First-principles data

crystal & symmetry & case & theory & remark & volume [Å³ per atom] & experiment \\
\hline
InScPbCa & F$\bar{4}$3m & - & GGA-PBEsol & - & 25 & - \\
Sc$_2$AgLiS$_4$ & I$\bar{4}$ & - & r²SCAN & - & 24 & - \\
Mo$_2$TaSiC$_4$ & P3m1 & - & LAK & - & 13 & - \\
ordered Cd$_{0.25}$Mg$_{0.75}$S$_{0.5}$Te$_{0.5}$ & Pm & under biaxial strain of +0.75% in the (001) plane & PET-MAD-S 1.6 (machine-learned potential) & - & 29 & - \\
InTi$_2$ & P6$_3$/mmc & - & PET-OMAD-S (machine-learned potential) & - & 18 & - \\
TaCu2In & Fm-3m & +3% biaxial strain in the (110) plane & r²SCAN & - & 16 & - \\
PtCoRuV & P$\bar{1}$ & - & HSE & - & 13 & - \\
Ni$_2$SrK$_2$S$_4$ & C2/m & - & GGA-PBEsol & - & 24 & - \\
vanadyl molybdate (VMoO$_5$) & P4/n & - & BEEF-vdW & doubtful: it relaxed to a cell whose proportions differ from the given one's by over 8% & 15 & volume = 13.30 Å³/atom (diffraction) \\
ordered Mg$_{0.25}$Cd$_{0.25}$Zn$_{0.5}$S$_{0.75}$Se$_{0.25}$ & Cm & - & optB88-vdW & - & 23 & - \\
CdPbSSe & R3m & - & GGA-PBEsol & - & 24 & - \\
Bi$_2$OS$_2$ & P4/nmm & - & LDA & - & 21 & - \\
ZrBi$_2$CaO$_6$ & R3 & under 1.5 GPa pressure & MACE-MPA-0 (machine-learned potential) & - & 15 & - \\
rubidium (Rb) & Fddd & - & GGA-PBEsol & - & 90 & Rb (Im-3m): volume = 88.23 Å³/atom (77 K, diffraction) \\
Cu$_4$PtTa & F$\bar{4}$3m & - & TM & - & 13 & - \\
ScCsO$_2$ & R$\bar{3}$m & - & SG4 & - & 16 & - \\